crystal & symmetry & case & functional & remark & result & expt. \\
\hline
triclinic NbCrPt$_{14}$ & No. 2 & - & r2SCAN+rVV10 & - & density of states within about 0.4 eV of the Fermi level 0.988 states/eV per atom; spin polarisation near the Fermi level 16.49 %; largest spin moment on one atom 3.044 μB & - \\
monoclinic scandium oxyiodide & No. 12 & - & r2SCAN+D3(BJ) & - & lattice constant a 19.36 Å; lattice constant b 3.851 Å; lattice constant c 7.192 Å; density 4.662 g/cm³; mean distance to the nearest neighbour 2.404 Å; β of the conventional cell 93.52 ° & a = 19.333, b = 3.861, c = 7.224 Å (on the paper's own axes) \\
tetragonal MnRhCoAl & No. 111 & - & MACE-MPA-0 (machine-learned potential) & - & bulk modulus 185 GPa & - \\
CeV2 & P6/mmm & on the lattice of LuV2 & SevenNet-l3i5 (machine-learned potential) & - & bulk modulus 52 GPa & - \\
monoclinic NbTi$_2$Te$_6$ & No. 12 & - & r2SCAN+rVV10 & - & computed band gap 0.00 eV & - \\
Ge2Bi2S5 & P-3m1 & +1.2% biaxial strain in the (0001) plane & DFT-LDA & - & energy relative to the unstrained cell 2.084 meV/atom; mean in-plane stress, positive in tension 1.336 GPa & - \\
tetragonal MgInSnPb & No. 99 & - & SevenNet-l3i5 (machine-learned potential) & doubtful: it relaxed to a cell whose proportions differ from the given one's by over 8% & elastic constant C44 1.82 GPa; Poisson's ratio (Hill average) 0.463; longitudinal speed of sound in a polycrystal 2.464 km/s; transverse speed of sound in a polycrystal 0.649 km/s; elastic Debye temperature 73.34 K & - \\
orthorhombic perovskite strontium zirconium trioxide & No. 62 & - & PBE0 & - & computed smallest direct gap 6.126 eV & - \\
monoclinic HfMnAu$_6$ & No. 12 & +3.6% uniaxial strain parallel to [010] & optB88-vdW & - & magnetic moment 0.52 μB per atom & - \\
BaZnO2 & P3121 & -2.4% biaxial strain in the (10-10) plane & optB88-vdW & doubtful & hole mass (harmonic mean over directions) 2.582 m_e & - \\
hexagonal CdSiN$_2$ & No. 187 & - & r2SCAN+D3(BJ) & - & computed band gap 0.00 eV & - \\
tetragonal V$_{10}$FeCo & No. 139 & - & SevenNet-0 (machine-learned potential) & without LO-TO splitting & highest zone-center phonon 228 cm⁻¹ & - \\
orthorhombic Sc$_2$Fe$_2$Zn & No. 71 & - & r²SCAN & - & density 5.336 g/cm³; mean distance to the nearest neighbour 2.521 Å; lattice constant a 4.045 Å; lattice constant b 5.200 Å; lattice constant c 7.901 Å; mean distance from the Fe site to its first shell of neighbours 2.291 Å & - \\
Ba2Bi2O7 & C2/m & - & MACE-MPA-0 (machine-learned potential) & - & volume 22.9 Å³ per atom & - \\
monoclinic copper trifluoride & No. 12 & - & HSE06+D3(BJ) & doubtful: the result may have an error that comes from the set-up or the analysis & onset of strong absorption (10 per μm) 4.035 eV; reflectance at 589 nm 8.690 %; refractive index at 589 nm 1.836; refractive index at 193 nm 0.672; extinction coefficient at 193 nm 0.946 & - \\
Ag2CdGeSSe3 & Aem2 & - & PET-OMAD-S (machine-learned potential) & - & volume 24.8 Å³ per atom & - \\